Simulation summary

| Crystal | Symmetry | Case | expt. | Method | Remark | Result |
|---|---|---|---|---|---|---|
| Ta5Sn2C3 | R-3m | - | - | MS-PBEl | doubtful: it includes the strain energy of another functional's geometry | formation energy -0.40 eV/atom |
| NbWAl2Rh2 | Imm2, No. 44 | - | - | DFT (PBEsol) | - | bulk modulus K 228 GPa |
| MgYRh2Ga2 | P-3m1, No. 164 | - | - | hybrid DFT (HSE06) | - | volume per atom 17.6 A^3/atom |
| BiSb3Te6 | C2/m, No. 12 | ordered, space group C2/m, 37% unlike pairs | - | DFT (r2SCAN) | doubtful: it includes the strain energy of another functional's geometry | relative energy E_rel (reference: Imm2 ordering) 0.180 meV/atom |
| Ru2AgNiAl4 | P4mm | - | - | hybrid DFT (HSE06) | - | volume per atom 13.6 A^3/atom |
| Ag3VSSe3 | R3m | - | - | hybrid DFT (HSE06) | - | formation energy -0.46 eV/atom |
| low cristobalite (SiO2) | - | - | SiO2 (P42/mnm): optical gap = 8.75 eV (single crystal, 290 K, optical absorption threshold) | hybrid DFT (HSE06) | - | calculated minimum direct band gap 7.397 eV; harmonic mean of the directional hole effective masses 1.772 m_0 |
| Ti5Mo | P-3m1 | on the lattice of V5Mo | - | hybrid DFT (HSE06) | doubtful: it relaxed to a cell whose proportions differ from the given one's by over 8% | density of states within about 0.2 eV of the Fermi energy 0.791 states/eV per atom; elastic tensor component C11 274.2 GPa; elastic tensor component C12 324.0 GPa; elastic tensor component C13 188.8 GPa; elastic tensor component C33 384.1 GPa; elastic tensor component C44 42.95 GPa |
| CaCoGa6 | P4/mmm, No. 123 | - | - | DFT (PBEsol) | - | formation energy -0.33 eV/atom |
| ordered CaTe0.8Se0.2 | C2/m, No. 12 | - | - | SevenNet-l3i5 (machine-learned potential) | - | volume per atom 31.5 A^3/atom |
| InScBi | P4/nmm, No. 129 | - | - | vdW-DF2 | - | density of states within about 0.2 eV of the Fermi energy 1.002 states/eV per atom |
| W2Co3PtNi2 | Pmm2, No. 25 | -1.5% strain applied along the [001] axis | - | PET-OMat-S (machine-learned potential) | - | volume per atom 12.4 A^3/atom |
| Zn2SnGeS6 | R3 | - | - | HSE12s | - | calculated E_gap 2.06 eV |
| Zn4SiGeO8 | C2/m, No. 12 | - | - | DFT (r2SCAN) | - | calculated minimum direct band gap 2.348 eV |
| Ta2MnS2Se4 | P3m1, No. 156 | - | - | rev-vdW-DF2 | - | volume per atom 20.9 A^3/atom |
| HfTa2W8 | C2/m | - | - | DFT (r2SCAN) | - | volume per atom 16.6 A^3/atom |
| Ta2MoMn | Fm-3m, No. 225 | - | - | MACE-MPA-0 (machine-learned potential) | - | bulk modulus K 267 GPa |
| HfFe5 | F-43m | - | - | DFT (r2SCAN) | - | θ_D from the mean sound velocity 439.1 K |
| AgGa6Sn | P4/mmm, No. 123 | - | - | PET-MAD-S 1.6 (machine-learned potential) | - | shear modulus (VRH average) 3.26 GPa; VRH Young's modulus 9.59 GPa; elastic tensor component C11 66.10 GPa; elastic tensor component C12 55.04 GPa; elastic tensor component C13 51.80 GPa; elastic tensor component C33 58.38 GPa |
| La4Bi3Te | P2/c, No. 13 | - | - | DFT (r2SCAN) | - | density of states within about 0.4 eV of the Fermi energy 0.352 states/eV per atom; relative energy E_rel (reference: I4/mmm ordering) 1.237 meV/atom |
| C6H14F2N2O10Sn2 | P-1, No. 2 | under an applied pressure of 2 GPa | - | hybrid DFT (HSE06) | - | calculated E_gap 3.76 eV |
| Pd3Ni3Ag2AuIn6 | R3, No. 146 | - | - | r²SCAN+rVV10 | - | calculated E_gap 0.00 eV |
| HgN2 | C2/m, No. 12 | - | - | PBEsol+SOC | - | calculated E_gap 0.72 eV |
| C6HF2N3O6 | C2, No. 5 | under an applied pressure of 1.5 GPa | - | evGW0@PBEsol | - | calculated minimum direct band gap 6.208 eV |